Simulation summary

Experiment gives C6H12O6Re2S2 (P-1) at ambient pressure a volume of 11.32 Å³/atom (173 K, diffraction). vdW-DF-cx predicts that C6H12O6Re2S2 (space group P-1) (at 2 GPa) has a volume per atom of 10.0 Å3/atom. PBEsol gives Ga4AlNP4 (space group P1) a volume per atom of 17.9 Å3/atom. BEEF-vdW predicts that BiTeSe3 (space group P21/m) has a volume per atom of 33.7 Å3/atom. r²SCAN+SOC predicts that AgAu3 (space group I4/mmm) has a volume per atom of 17.3 Å3/atom. PBEsol predicts that HgSn2SeTe2 (space group Imm2) has a volume per atom of 28.0 Å3/atom. r2SCAN gives SrCu2AsF8 (space group P-1) a volume per atom of 13.7 Å3/atom. HSEsol predicts that Sn4CuPt3Ba2 (space group P-4m2) has a volume per atom of 23.3 Å3/atom. Experimentally, ZrTe (P-6m2) has a volume of 23.63 Å³/atom (diffraction). CAM-B3LYP predicts that ZrTe (space group I4_1md) has a volume per atom of 23.9 Å3/atom. In the lab, unstrained Ta3Au (Pm-3n) shows a volume of 17.78 Å³/atom (diffraction). CHGNet 0.3.0 (machine-learned potential) gives A15 Ta3Au (space group Pm-3n) (-1.2% uniaxial strain along [110]) a volume per atom of 18.0 Å3/atom. HSE06 predicts that Al7AsSb6 (space group I-4m2) has a volume per atom of 28.4 Å3/atom. PBEsol predicts that Si8Ge3C3Sn2 (space group Pm) (at 1.5 GPa) has a volume per atom of 17.5 Å3/atom. HSE06 gives Ga2ZnAu (space group Cmcm) a volume per atom of 17.7 Å3/atom. r2SCAN gives Sn2CdTe3 (space group I4/mmm) a volume per atom of 30.8 Å3/atom. PET-OMat-S (machine-learned potential) predicts that La2Ni3ZnSb4 (space group P-4m2) (-1% uniaxial strain along [110]) has a volume per atom of 21.2 Å3/atom. PBEsol predicts that ScLa2Te (space group R-3m) has a volume per atom of 32.3 Å3/atom. EAM (force field) predicts that Ti4CoCu8Al3 (space group P4/mmm) (-0.8% biaxial strain in the (001) plane) (remark: doubtful: it relaxed to a cell whose proportions differ from the given one's by over 8%) has a volume per atom of 14.3 Å3/atom. rVV10 gives C2H8ClN (space group C2/m) a volume per atom of 9.2 Å3/atom. SevenNet-0 (machine-learned potential) predicts that TiCo7 (space group P-6m2) (+1.5% biaxial strain in the (0001) plane) has a volume per atom of 11.5 Å3/atom. PBEsol predicts that SrCF (space group C2/m) (-4.5% biaxial strain in the (001) plane) has a volume per atom of 16.5 Å3/atom. In experiments on IrTi3 (Pm-3n), the volume is 15.64 Å³/atom (diffraction). LDA predicts that A15 IrTi3 has a volume per atom of 14.8 Å3/atom. PBEsol gives In2Pt3 (space group P6_3/mmc) (-2% uniaxial strain along [1-100]) a volume per atom of 18.4 Å3/atom. SevenNet-0+D3(BJ) (machine-learned potential) gives CAl4I6O (space group R3m) a volume per atom of 34.5 Å3/atom. PBEsol predicts that ilmenite-type TiZnO3 (space group R-3) (-0.5% uniaxial strain along [0001]) has a volume per atom of 10.2 Å3/atom. In experiments on CH6N4O4 (P21/c) at ambient pressure, the volume is 9.09 Å³/atom (296 K, diffraction). PBEsol+D3 gives CH6N4O4 (space group P2_1/c) (at 6 GPa) a volume per atom of 7.0 Å3/atom. r2SCAN predicts that Ru2CoNiSi4 (space group Cmmm) has a volume per atom of 11.7 Å3/atom. MACE-MPA-0 (machine-learned potential) predicts that Co12Ti3Ta (space group Immm) (at 3 GPa) has a volume per atom of 11.8 Å3/atom. r2SCAN gives La4SbS7 (space group P-4m2) a volume per atom of 23.8 Å3/atom. PBEsol gives Cu2LaO4 (space group I4_1/a) a volume per atom of 11.8 Å3/atom. HSE12s+SOC predicts that GaCuY (space group C2/m) has a volume per atom of 19.4 Å3/atom. BEEF-vdW gives SnNbTi2S8 (space group P2/m) a volume per atom of 22.3 Å3/atom. HSE06 predicts that WTl2Br6 (space group Fm-3m) (-2% biaxial strain in the (111) plane) (remark: doubtful: the cell isn't fully relaxed) has a volume per atom of 32.2 Å3/atom. PBEsol+D3(BJ) gives Kr (space group Fm-3m) a volume per atom of 45.6 Å3/atom.